Computed values

compound, space group, case, functional, remark, result, observed
moganite (SiO2), -, +1.5% (100) biaxial strain, hybrid DFT (HSE06), -, volume per atom 13.9 A^3/atom, "unstrained SiO2 (C2/c): volume 12.67 Å³/atom (298 K, diffraction)"
orthorhombic Ta2O5, #65, -, HSE06+BSE, -, electron–hole binding energy of the lowest direct excitonic state 0.452 eV; index of refraction n at a wavelength of 589 nm accounting for electron-hole attraction 2.336, "Ta2O5 (phase not stated): refractive index 2.24 (single crystal, at 514.5 nm)"
tetragonal CsK4CuO2Se, #123, -0.75% axial strain in the [001] direction, MACE-MPA-0 (machine-learned potential), -, "strain energy per atom 0.278 meV per atom; σ (uniaxial, tension positive) -0.409 GPa", -
tetragonal InB4PSb4, #82, -, BEEF-vdW, -, directionally averaged hole effective mass (harmonic mean) 0.218 m_e, -
La3Pt6CuAu2, C2/m, -, DFT (r2SCAN), -, K0 132 GPa, -
CuNiCrS4, I222, -, r2SCAN+rVV10, -, density ρ 3.830 g/cm³; mean NN distance 2.149 Å; a-axis lattice constant 5.152 Å; lattice constant b 5.219 Å; cell parameter along the c axis 9.755 Å; average bond length from Cu to its 4 closest atoms 2.262 Å, -
monoclinic POFCl2, #14, under an applied pressure of 8 GPa, rVV10, -, volume per atom 15.9 A^3/atom, -
tetragonal CuSc2AsS2, #119, -, DFT-PBEsol, without LO-TO splitting, ω_max(Γ) 354 cm-1, -
monoclinic PbBrI, #12, -, rVV10, -, calculated smallest direct gap 2.101 eV, -
cubic AgPtSb, #216, -, hybrid DFT (HSE06), without LO-TO splitting, ω_max(Γ) 156 cm-1, -
orthorhombic TaNbAsP, #25, "-3% biaxial strain in (001), no Poisson relaxation", hybrid DFT (HSE06), -, "electronic density of states near the Fermi level (within about 0.2 eV) 0.090 states/eV per atom; strain energy per atom 50.74 meV per atom; average in-plane normal stress (+ tensile, − compressive) -17.60 GPa", -
rhombohedral LaPd2Ga, #166, -, MS2, -, volume per atom 20.3 A^3/atom, -
cubic MgRuCuSi, #216, -, SCAN, -, electronic density of states near the Fermi level (within about 0.2 eV) 0.392 states/eV per atom; avg. Fermi velocity vF 6.975 10⁵ m/s, -
orthorhombic Ga2S3, #44, -, DFT (r2SCAN), -, volume per atom 21.9 A^3/atom, "Ga2S3 (Cc): volume 21.34 Å³/atom (294 K, diffraction)"
monoclinic Ca2SiF8, #12, -, SevenNet-0 (machine-learned potential), without LO-TO splitting, ω_max(Γ) 777 cm-1, -
monoclinic Li2Al, #12, -, optB88-vdW, -, electronic density of states near the Fermi level (within about 0.2 eV) 0.302 states/eV per atom, -
NaOsF6, R-3m, -, PBEsol+SOC, doubtful, directionally averaged hole effective mass (harmonic mean) 8.257 m_e, -
tetragonal MnZnGa, #129, -, DFT (r2SCAN), without LO-TO splitting, ω_max(Γ) 251 cm-1, -
orthorhombic Zr2TiSiO8, #21, -, DFT (r2SCAN), -, density ρ 4.430 g/cm³; mean NN distance 1.877 Å; a-axis lattice constant 5.390 Å; lattice constant b 9.960 Å; cell parameter along the c axis 5.396 Å; average distance from the Si site to its 6 nearest neighbors 1.827 Å, -
tetragonal TaGaAs, #129, -, DFT-PBEsol, -, calculated Eg 0.00 eV, -
monoclinic MgAlSiN3, #4, -, r2SCAN+rVV10, -, enthalpy of formation -1.51 eV per atom, -
orthorhombic CaGeO3 perovskite, -, -2.25% (100) biaxial strain, r2SCAN+D3(BJ), -, "strain energy per atom 13.96 meV per atom; average in-plane normal stress (+ tensile, − compressive) -9.973 GPa", -
rhombohedral Lu2ScF9, #148, -, B1WC, doubtful: it includes the strain energy of another functional's geometry, "E_mix (ref. LuF3 and ScF3, both P-3m1) 4.566 meV per atom", -
trigonal TaWSSe3, #156, -, HSE06+D3(BJ), -, electronic density of states near the Fermi level (within about 0.2 eV) 0.350 states/eV per atom; shear modulus (VRH average) 45.75 GPa; Young's modulus (Voigt–Reuss–Hill average) 112.2 GPa; elastic tensor component C11 215.7 GPa; elastic tensor component C12 53.42 GPa; elastic tensor component C13 12.89 GPa, -